Computed values

According to PBEsol, CeCo2Ge2 in I4/mmm has a net magnetization of 0.14 Bohr magnetons per atom.
At the PBE level, ordered Cd0.5Zn0.5O in #8 (biaxial ε_∥ = -3%, (001) plane) shows a V/N of 14.2 Å^3/atom.
At the EAM (force field) level, Mo7Ag in C2/m shows a V/N of 16.0 Å^3/atom.
According to LDA, ordered Ta0.5Nb0.5N in #10 (3 GPa) has a distance from Nb to its farthest first-shell neighbor of 2.218 angstrom and a volume change of -0.823 %.
At the rSCAN level, Mo1 N1 in #194 (biaxial ε_∥ = -1%, (0001) plane) shows a density of states at the Fermi level of 0.332 states/eV per atom.
At the PET-OMAD-S (machine-learned potential) level, Ge1 Ni1 Si1 Ti1 in #31 shows a V/N of 13.3 Å^3/atom.
According to PET-MAD-S 1.6 (machine-learned potential), ordered Ta0.5Nb0.5W in #10 (-1% [100] uniaxial strain) has a V/N of 16.8 Å^3/atom.
According to PBE, Hg1 Se1 Te1 Zn1 in #160 has a minimum optical phonon frequency ω_min at the Γ point (imaginary modes negative) of 29.72 cm-1.
According to GFN1-xTB (tight binding), Al1 As5 Ga6 P2 in #160 (-1% [0001] uniaxial strain) has an elastic strain energy of 0.702 meV atom⁻¹ and a tension-positive uniaxial stress of -0.988 GPa.
According to r2SCAN+rVV10, a nanosheet of S6 Sn2 Zr1 has a conduction-band effective mass of 0.67 m₀.
At the PET-OMat-S (machine-learned potential) level, Fe2 Pd1 Pt1 in #47 shows a minimum optical phonon frequency ω_min at the Γ point (imaginary modes negative) of 88.69 cm-1.
According to PBEsol, Ca1 F2 Na2 O1 in #123 (biaxial ε_∥ = +0.5%, (001) plane) has a static relative permittivity of 6.1.
According to PBE, Ba1 Bi1 Na1 O6 Zr1 in #216 (+2.4% (001) biaxial strain, out-of-plane dimension fixed) has a mean nearest-neighbour distance of 2.289 angstrom, a minimum distance from Ba to its nearest neighbors of 3.002 angstrom and a distance from Ba to its farthest first-shell neighbor of 3.037 angstrom.
According to PBE, VWSe4 in P-6m2 has a net magnetization of 0.15 Bohr magnetons per atom.
At the r²SCAN level, Y5Si3 in P63/mcm (-1% uniaxial strain along [0001]) shows a V/N of 24.6 Å^3/atom.
At the PBE level, marcasite-type FeP2 in Pnnm shows a bulk elastic modulus of 181 GPa.
At the SevenNet-0 (machine-learned potential) level, Cd2 Mg1 O4 Zn1 in #160 shows a Voigt–Reuss–Hill shear modulus of 26.94 GPa, a modulus of elasticity (Hill average) of 74.25 GPa, a second-order elastic constant C11 of 141.3 GPa, a second-order elastic constant C12 of 73.89 GPa, a second-order elastic constant C13 of 75.64 GPa and a second-order elastic constant C33 of 190.7 GPa.
At the MEAM (force field) level, hcp Cu (biaxial ε_∥ = +0.8%, (0001) plane) shows a V/N of 11.9 Å^3/atom. When unstrained Cu (Fm-3m) is measured, the volume is 11.81 Å³/atom (diffraction).
According to PBE, ordered Ta1.5Nb0.5O5 in #25 has a distance from Nb to its farthest first-shell neighbor of 2.127 angstrom.
According to PBE, BaSrNb2O6 in P4/mmm has a V/N of 13.9 Å^3/atom.
At the SevenNet-0 (machine-learned potential) level, rutile NbO2 in P42/mnm shows a V/N of 12.2 Å^3/atom. As measured, NbO2 (I41/a) has a volume of 11.72 Å³/atom (diffraction).
According to PBEsol, ordered ZnS0.75Se0.25 in #156 has a Voigt–Reuss–Hill shear modulus of 32.76 GPa, a modulus of elasticity (Hill average) of 85.76 GPa, a second-order elastic constant C11 of 121.2 GPa, a second-order elastic constant C12 of 56.99 GPa and a second-order elastic constant C13 of 43.98 GPa.
According to PBEsol, As2 Ni1 V1 in #31 has a net magnetization of 0.20 Bohr magnetons per atom.
At the PET-OMat-S (machine-learned potential) level, Al2 Ba1 O6 Zr1 in #123 shows a second-order elastic constant C44 of 131.6 GPa, a Voigt-Reuss-Hill Poisson ratio ν_VRH of 0.242, a speed of sound (longitudinal, polycrystalline) of 7.602 km/s, a transverse sound velocity v_t of the polycrystalline aggregate of 4.433 km/s and a Debye temperature from elastic constants of 662.6 K.